Simulation summary

At the MN15-L level, CdGeO4Pb (space group Pmc21, No. 26) ((100)-plane biaxial strain: +0.8%) shows a DOS within ~0.4 eV of E_F of 0.095 states/eV per atom.
At the r2SCAN meta-GGA level, ZrTe (space group P-6m2) shows a DOS within ~0.2 eV of E_F of 0.144 states/eV per atom, a G_H of 59.31 GPa, a Hill-averaged Young's modulus of 148.5 GPa, a C11 of 138.0 GPa, a C12 of 61.74 GPa and a C13 of 80.36 GPa.
At the WC level, TaPt6Sn (space group P4/mmm) shows a computed energy band gap of 0.0 eV.
At the DFT (PBEsol) level, BaHfN2 (space group P4/nmm, No. 129) (remark: without LO-TO splitting) shows a top zone-centre optical mode of 706 1/cm.
According to HSE06+D3(BJ), HfMoS4 (space group R3m, No. 160) has a DOS within ~0.2 eV of E_F of 0.146 states/eV per atom.
At the GW (G₀W₀@r²SCAN) level, BrClCuLi4P (space group Imm2, No. 44) shows a computed E_g^dir of 2.179 eV.
According to PET-OMAD-S (machine-learned potential), Al3BP3Sb (space group P3m1, No. 156) has a G_H of 23.39 GPa, a Hill-averaged Young's modulus of 63.89 GPa, a C11 of 110.3 GPa, a C12 of 59.68 GPa, a C13 of 48.40 GPa and a C33 of 194.2 GPa.
At the MACE-MPA-0 (machine-learned potential) level, Al6CuZn2 (space group P-62m, No. 189) shows a lowest optical-branch frequency at the BZ center (negative for an imaginary mode) of 68.83 1/cm.
According to r²SCAN+rVV10, Ga2LaSrZn2 (space group P-3m1, No. 164) has a DOS within ~0.2 eV of E_F of 0.458 states/eV per atom.
According to HISS, PdPtTi6 (space group Pm-3, No. 200) has a mean atomic volume of 16 Å3/atom.
At the BLYP level, AsBiLu2O8 (space group C2, No. 5) shows a computed energy band gap of 1.5 eV.
At the WC level, Cu2FeSiSe4 (space group Fmm2) shows a highest spin magnetic moment among all atomic sites of 2.947 μB.
At the SOGGA11-X level, chalcopyrite As2MgSn (space group I-42d, No. 122) shows a computed energy band gap of 2.8 eV.
According to HSE06 hybrid DFT, Ag2BaGe2 (space group I4/mmm, No. 139) has a mean atomic volume of 23 Å3/atom. In experiments on it, the volume is 22.42 Å³/atom (diffraction).
According to DFT (PBEsol), Ga2LaSr (space group Amm2, No. 38) has a computed energy band gap of 0.0 eV.
At the r2SCAN meta-GGA level, SrCa2Ga3 (space group P4/mmm) shows an E_f of -0.4 eV atom⁻¹.
According to PET-MAD-S 1.6 (machine-learned potential), Mg3Cd5S8 (space group R3m) has a mean atomic volume of 24 Å3/atom.
At the r2SCAN meta-GGA level, La3Y3InGa2Ge3 (space group C2) (+3% biaxial strain in the (001) plane) shows a mean atomic volume of 27 Å3/atom.
According to r²SCAN+rVV10, AuHfMoTi (space group P4mm, No. 99) has a mean atomic volume of 17 Å3/atom.
According to r²SCAN+D3(BJ), AgTiZr (space group I4mm, No. 107) (uniaxially strained by -1% along [100]) has a mean atomic volume of 19 Å3/atom.
At the PET-OMat-S (machine-learned potential) level, Ir3TaTi4 (space group I4/mmm, No. 139) shows a lowest optical-branch frequency at the BZ center (negative for an imaginary mode) of 108.2 1/cm.
According to revTPSS, CdMgSTe (space group P3m1, No. 156) (uniaxially strained by -0.5% along [0001]) has a mean atomic volume of 29 Å3/atom.
According to PBEsol+DMFT, MnRhPtAl (space group F-43m) has a computed energy band gap of 0.0 eV.
At the mBEEF level, AlSe (aluminum monoselenide) (space group Pnnm, No. 58) shows a mean atomic volume of 27 Å3/atom.